DFT results

1. Ti4WRu3 [P4/mmm]: r2SCAN+SOC theoretical electronic band gap 0.00 eV
2. tetragonal CoMnN2 [P-4m2], 4:4 superlattice: r²SCAN theoretical electronic band gap 0.00 eV
3. rhombohedral Zn2PtPdO4 [R-3m], 1:1 superlattice: PBEsol+DMFT theoretical electronic band gap 0.00 eV
4. HfSb2 [P4/nmm]: HSE06 theoretical electronic band gap 0.00 eV
5. tetragonal AgLi4 [I4/m]: MS-PBEl theoretical electronic band gap 0.00 eV
6. tetragonal CuDyOTe [P4/nmm]: r2SCAN+SOC theoretical electronic band gap 0.00 eV
7. cubic PbFeNbLi [F-43m]: PBEsol+DMFT theoretical electronic band gap 0.65 eV
8. rutile vanadium dioxide: LDA theoretical electronic band gap 0.00 eV [observed: VO2 (monoclinic M1, P21/c): band gap 0.6 eV]
9. tetragonal Ag2BaSb2 [I4/mmm]: r²SCAN theoretical electronic band gap 0.00 eV
10. monoclinic AgPtIr2W2Mo2 [Pm], 2:2 superlattice: PBEsol theoretical electronic band gap 0.00 eV
11. tetragonal ordered Sn0.5Ge0.5O2 [I-4m2], 1:1 superlattice: PBE0@PBE theoretical electronic band gap 3.74 eV
12. hexagonal Ga2Sc [P6/mmm]: r²SCAN theoretical electronic band gap 0.00 eV